{"compound": "YInN2", "space_group": "P4/mmm", "system": "+2% biaxial strain in the (001) plane", "method": "DFT-PBEsol", "density of states at the Fermi level [states/eV per atom]": 0.030, "energy relative to the unstrained structure [meV/atom]": 10.06, "average of the two in-plane principal stresses (tension taken as positive) [GPa]": 5.818}
{"compound": "NbWCN", "space_group": "#31", "method": "DFT (LDA)", "average volume per atom [A^3/atom]": 10.3}
{"compound": "cubic HfO2", "space_group": "Fm-3m", "method": "PW91", "calculated minimum direct band gap [eV]": 3.922, "observed": "HfO2 (phase not stated): smallest direct gap 5.9 eV"}
{"compound": "Hg2PCl", "space_group": "#160", "method": "DFT-PBEsol", "mass density [g/cm3]": 6.971, "mean nearest-neighbor separation [angstrom]": 2.532, "unit-cell edge length a [angstrom]": 4.276, "lattice constant c [angstrom]": 21.10, "average of the 4 shortest interatomic distances from the Cl site [angstrom]": 2.868}
{"compound": "Li2BiNbSe6", "space_group": "#83", "method": "DFT (r2SCAN)", "DOS within ~0.2 eV of EF [states/eV per atom]": 0.286}
{"compound": "Zr4Co7Ge6", "space_group": "#229", "method": "DFT-PBE", "DOS within ~0.4 eV of EF [states/eV per atom]": 0.534}
{"compound": "Cu2SiO4", "space_group": "I41/amd", "system": "+2.4% biaxial strain in the (001) plane", "method": "DFT-PBE", "strain along the (001) plane normal [%]": -7.524}
{"compound": "BeGeS3", "space_group": "R3m", "method": "DFT (LDA)", "calculated minimum direct band gap [eV]": 0.937}
{"compound": "Al2PBi", "space_group": "#166", "system": "(0001) biaxial strain, ε = -2.4%", "method": "DFT-PBEsol", "average volume per atom [A^3/atom]": 20.0}
{"compound": "Ni3GeSi2", "space_group": "#6", "system": "+1% strain applied along the [001] axis", "method": "DFT (r2SCAN)", "average volume per atom [A^3/atom]": 11.9}
{"compound": "W2MoReS8", "space_group": "#25", "method": "PBE+D3(BJ)", "remark": "without LO-TO splitting", "ω_max(Γ) [1/cm]": 432}
{"compound": "Au2ZnSnTe4", "space_group": "#121", "method": "PET-OMat-S (machine-learned potential)", "remark": "without LO-TO splitting", "ω_max(Γ) [1/cm]": 163}
{"compound": "La2S2Te", "space_group": "#164", "method": "DFT-PBE", "electron band mass [m0]": 0.67}
{"compound": "Cs2CaCl4", "space_group": "#139", "system": "in the unit cell of Cs2CrCl4", "method": "DFT (LDA)", "calculated minimum direct band gap [eV]": 4.952}
{"compound": "TaNbN2", "space_group": "#187", "method": "MACE-MPA-0 (machine-learned potential)", "remark": "without LO-TO splitting", "ω_max(Γ) [1/cm]": 566}
{"compound": "PbSb2S2Te2", "space_group": "#166", "method": "rVV10", "bulk modulus B [GPa]": 39}
{"compound": "Al2InGaO6", "space_group": "P-6m2", "method": "SevenNet-0 (machine-learned potential)", "average volume per atom [A^3/atom]": 11.2}
{"compound": "TiGaP", "space_group": "P-62m", "method": "DFT-PBEsol", "average volume per atom [A^3/atom]": 15.0}
{"compound": "Nb4RuAlC2", "space_group": "#164", "method": "PET-OMAD-S (machine-learned potential)", "wavenumber of the lowest-lying optical phonon at the Brillouin zone centre (negative if imaginary) [1/cm]": 33.28}
{"compound": "Y2Ni3Ge4", "space_group": "#64", "method": "DFT-PBE", "highest spin moment of any atom [μ_B]": 0.000}
{"compound": "Sc2Ge2Te5", "space_group": "#164", "system": "(0001) biaxial strain, ε = +2.4%", "method": "HSE03", "calculated minimum direct band gap [eV]": 0.915}
{"compound": "W2Mo2Ge3Si5", "space_group": "#6", "method": "DFT-PBEsol", "average volume per atom [A^3/atom]": 13.9}
{"compound": "rock-salt tantalum monocarbide", "method": "DFT (r2SCAN)", "average volume per atom [A^3/atom]": 11.2, "observed": "volume 11.04 Å³/atom (diffraction)"}
{"compound": "Ge2Y2O5", "space_group": "#164", "method": "rev-vdW-DF2", "ΔHf [eV atom⁻¹]": -2.33}